Simulation summary

DFT-r2SCAN predicts that SiC (P3m1, #156) ([0001], [1-100] shear strain component = +1.12%) has a theoretical smallest direct gap of 3.280 eV. Experimentally, unstrained SiC (3C, F-43m) has a smallest direct gap of 6.0 eV (298 K).
DFT-r2SCAN predicts that HfZrSiO6 (P3m1, #156) (at the lattice parameters of HfZrTiO6) has a theoretical smallest direct gap of 2.928 eV.
DFT-r2SCAN predicts that Ag2SiO3 (P2_1/m, #11) (at the lattice parameters of Ag2CO3) has a theoretical smallest direct gap of 1.200 eV.
DFT-r2SCAN predicts that Si2GeSn (R3m, #160) (-0.5% uniaxial deformation along [11-20]) (remark: doubtful: the gap is so narrow that the bands may be crossed or inverted) has a theoretical smallest direct gap of 0.256 eV.
DFT-PBEsol gives cotunnite-type CaH2 ([001], [100] shear strain component = +6.75%) a theoretical smallest direct gap of 3.463 eV.
LAK gives rock salt LaAs (Fm-3m, #225) a theoretical smallest direct gap of 0.663 eV.
DFT-PBE gives Sr2PbTiO6 (I4/m, #87) a theoretical smallest direct gap of 1.767 eV.
DFT-r2SCAN gives MgZnO2 (P-3m1, #164) (+2.4% uniaxial deformation along [11-20]) a theoretical smallest direct gap of 2.519 eV. When MgZnO2 (alloy, P63mc) is measured, the band gap is 4.5 eV (film).
GW (G0W0 from PBE) gives HfGeO4 (I-4m2) (at 6 GPa) a theoretical smallest direct gap of 5.522 eV.
DFT-HSE06 predicts that CdSnO2 (Imma) has a theoretical smallest direct gap of 1.542 eV.
HSE06@PBE predicts that Mg2Cd2P2BrCl (C2) (+0.5% uniaxial strain along [010]) has a theoretical smallest direct gap of 2.698 eV.
HSE06@PBE gives GeSi2N4 (Imma) (-0.8% biaxial strain in the (001) plane) a theoretical smallest direct gap of 3.192 eV.
DFT (LDA) predicts that GeS2 (P3_221, #154) has a theoretical smallest direct gap of 1.687 eV.
DFT-HSE06 gives Zr3TiO8 (Pm-3m, #221) a theoretical smallest direct gap of 3.212 eV.
DFT-PBE gives HfZr3O8 (P-4m2, #115) (+1% (001) biaxial strain) a theoretical smallest direct gap of 4.016 eV.
DFT-HSE06 predicts that Al8Te2Se5S (Pm, #6) has a theoretical smallest direct gap of 1.657 eV.